crystal & space group & case & theory & remark & result & expt. \\
\hline
cubic RuIrGa$_2$ & Fm$\bar{3}$m & - & DFT-LDA & - & DOS within ~0.2 eV of E$_F$ 0.330 states/eV per atom & - \\
BaAg2GeSi & Fmm2 & - & r²SCAN+rVV10 & - & volume per atom 22.0 Å³/atom & - \\
hexagonal GaBNAs & P$\bar{6}$m2 & - & rev-vdW-DF2 & - & VRH shear modulus G 40.43 GPa; Hill Young's modulus E$_H$ 101.2 GPa; elastic tensor component C$_{11}$ 370.1 GPa; elastic tensor component C$_{12}$ 127.5 GPa; elastic tensor component C$_{13}$ 2.18 GPa & - \\
monoclinic Al$_4$Ga$_2$N$_3$P$_3$ & Cm & - & rVV10 & - & volume per atom 15.8 Å³/atom & - \\
OsPt2 & P-3m1 & - & HSE06 hybrid DFT & - & calculated band gap 0.00 eV & - \\
monoclinic SrLaO$_4$ & Cm & (100)-plane biaxial strain: +1.5% & SOGGA & - & strain energy per atom 1.700 meV/atom; average in-plane stress (σ$_{xx}$ + σ$_{yy}$)/2 (tensile > 0) 1.247 GPa & - \\
tetragonal BaAu$_2$O$_4$ & I4$_1$/a & - & r²SCAN+D3(BJ) & - & volume per atom 15.2 Å³/atom & volume = 15.14 Å³/atom (diffraction) \\
orthorhombic MgRhCuGa & Pmmm & - & HSE06 hybrid DFT & doubtful: it relaxed to a cell whose proportions differ from the given one's by over 8%; without LO-TO splitting & highest optical phonon frequency at Γ 317 cm⁻¹ & - \\
In2Al3Sb5 & I-4m2 & - & DFT-LDA & - & enthalpy of formation -0.11 eV atom⁻¹ & - \\
hexagonal NaBrF$_2$ & P6$_3$/mmc & external pressure of 4 GPa & r2SCAN meta-GGA & - & ΔV/V -10.08 % & - \\
TiNb2Ga & P4/mmm & - & vdW-DF-cx & doubtful & average Fermi velocity 2.800 10⁵ m/s & - \\
monoclinic RbK3Zn2Se4 & Cm, No. 8 & - & DFT (PBEsol) & - & m$_e$* 0.23 m₀ & - \\
tetragonal Cu$_4$S$_3$O & I$\bar{4}$2m & external pressure of 2.5 GPa & r2SCAN meta-GGA & without LO-TO splitting & highest optical phonon frequency at Γ 411 cm⁻¹ & - \\
hexagonal NaCaAt$_3$ & P6$_3$/mmc & external pressure of 3 GPa & r2SCAN meta-GGA & - & lowest zone-centre optic mode frequency (negative when imaginary) -70.85 cm⁻¹; orientationally averaged electronic relative permittivity ε$_r$,∞ 4.188; static refractive index n(0) averaged over directions 2.046; Δn (n$_e$ − n$_o$) -0.060 & - \\
Fr2MoOI5 & I4mm & - & DFT (PBEsol) & not the ground state & net magnetization 0.11 μB/atom & - \\
tetragonal Li$_2$O & P4$_2$/mnm & - & r2SCAN meta-GGA & - & calculated band gap 4.24 eV & Li2O (Fm-3m): band gap = 8.0 eV \\